{"compound": "Zr3Rh2PdAl3", "space_group": "P-62m, no. 189", "method": "SevenNet-l3i5 (machine-learned potential)", "C44 [GPa]": 30.42, "VRH Poisson's ratio": 0.419, "speed of sound (longitudinal, polycrystalline) [km/s]": 4.907, "vt (polycrystal) [km/s]": 1.829, "Debye temperature ΘD from the average sound velocity [K]": 237.5}
{"compound": "BeCd3SeTe3", "space_group": "Cm, no. 8", "method": "PBEsol", "minimum optical phonon frequency ω_min at the Γ point (imaginary modes negative) [cm⁻¹]": 25.83}
{"compound": "Ba2ZrFeO6", "space_group": "Fm-3m, no. 225", "method": "PBEsol", "remark": "doubtful", "minimum optical phonon frequency ω_min at the Γ point (imaginary modes negative) [cm⁻¹]": 128.8}
{"compound": "MgIn2Cl4", "space_group": "C2/m, no. 12", "method": "r2SCAN", "static εr": 15.2}
{"compound": "BeZnSeTe", "space_group": "P3m1, no. 156", "system": "at 1.5 GPa", "method": "DD-RSH-CAM", "computed lowest direct bandgap [eV]": 2.689}
{"compound": "In2GaAlP4", "space_group": "Cm", "method": "r2SCAN", "E_f [eV/atom]": -0.47}
{"compound": "tantalum pentoxide", "space_group": "C2/m, no. 12", "method": "SevenNet-0 (machine-learned potential)", "remark": "doubtful: it relaxed to a cell whose proportions differ from the given one's by over 8%", "atomic volume [Å³/atom]": 18.9, "observed": "Ta2O5 (Pmmm): volume 12.73 Å³/atom (diffraction)"}
{"compound": "ordered Sc0.75Al0.25N", "space_group": "Cmmm, no. 65", "system": "-0.5% biaxial strain in the (001) plane", "method": "PET-OMat-S (machine-learned potential)", "atomic volume [Å³/atom]": 10.8}
{"compound": "CaCu2S2", "space_group": "P-3m1, no. 164", "method": "DD-RSH-CAM", "computed bandgap energy [eV]": 2.93}
{"compound": "BC8 silicon", "system": "at 2 GPa", "method": "r2SCAN0", "atomic volume [Å³/atom]": 17.7, "observed": "Si (Ia-3) at ambient pressure: volume 18.26 Å³/atom (diffraction)"}
{"compound": "ilmenite-type ZnSnO3", "space_group": "R-3", "system": "+3% biaxial strain in the (0001) plane, other dimensions held", "method": "PBEsol", "computed lowest direct bandgap [eV]": 1.198, "observed": "unstrained ZnSnO3 (R-3): band gap 3.7 eV (powder, optical absorption)"}
{"compound": "In3GaSbAs3", "space_group": "Amm2", "method": "SG4", "remark": "without LO-TO splitting", "highest optical phonon frequency at Γ [cm⁻¹]": 233}
{"compound": "TiPdAl", "space_group": "P63/mmc, no. 194", "system": "+1% biaxial strain in the (0001) plane", "method": "HSE06", "near-Fermi-level density of states (DOS, window half-width ≈ 0.2 eV) [states/eV per atom]": 0.461}
{"compound": "ordered Sc0.2Ga0.8N", "space_group": "I4/m, no. 87", "method": "GFN1-xTB (tight binding)", "isotropic shear modulus μ (Hill approximation) [GPa]": 81.06, "polycrystalline Young's modulus (Hill) [GPa]": 193.4, "C11 [GPa]": 221.3, "C12 [GPa]": 51.03, "C13 [GPa]": 46.89, "C33 [GPa]": 212.4}
{"compound": "InAl2GaBAs5", "space_group": "Cm", "system": "+2% biaxial strain in the (001) plane", "method": "revPBE0", "computed lowest direct bandgap [eV]": 2.068}
{"compound": "arsenic", "space_group": "Cmce, no. 64", "method": "vdW-DF2", "atomic volume [Å³/atom]": 28.1, "observed": "volume 22.43 Å³/atom (diffraction)"}
{"compound": "ZnHg4Se5", "space_group": "I-4", "method": "PBEsol", "isotropic shear modulus μ (Hill approximation) [GPa]": 16.54, "polycrystalline Young's modulus (Hill) [GPa]": 45.00, "C11 [GPa]": 71.30, "C12 [GPa]": 42.10, "C13 [GPa]": 47.79, "C33 [GPa]": 66.35}
{"compound": "LiH2I", "space_group": "P21/m", "method": "SevenNet-0+D3(BJ) (machine-learned potential)", "remark": "doubtful; without LO-TO splitting", "highest optical phonon frequency at Γ [cm⁻¹]": 4319}
{"compound": "chalcopyrite ZnGeSb2", "space_group": "I-42d, no. 122", "method": "LDA", "isotropic shear modulus μ (Hill approximation) [GPa]": 30.98, "polycrystalline Young's modulus (Hill) [GPa]": 78.34, "C11 [GPa]": 84.63, "C12 [GPa]": 41.39, "C13 [GPa]": 40.72, "C33 [GPa]": 83.72}
{"compound": "AlGa2PAs2", "space_group": "I-4m2, no. 119", "system": "+3% uniaxial strain along [100]", "method": "r2SCAN", "computed lowest direct bandgap [eV]": 1.543}
{"compound": "B5N4As", "space_group": "Imm2, no. 44", "method": "PET-OMat-S (machine-learned potential)", "atomic volume [Å³/atom]": 7.2}
{"compound": "Sc2InYN4", "space_group": "P2/m, no. 10", "method": "WC", "computed lowest direct bandgap [eV]": 0.720}
{"compound": "TaCoIr2", "space_group": "I-4m2, no. 119", "method": "PBEsol", "Debye temperature ΘD from the average sound velocity [K]": 406.9}
{"compound": "NaSbSe2", "space_group": "R-3m, no. 166", "method": "PBEsol+D3(BJ)", "atomic volume [Å³/atom]": 24.6}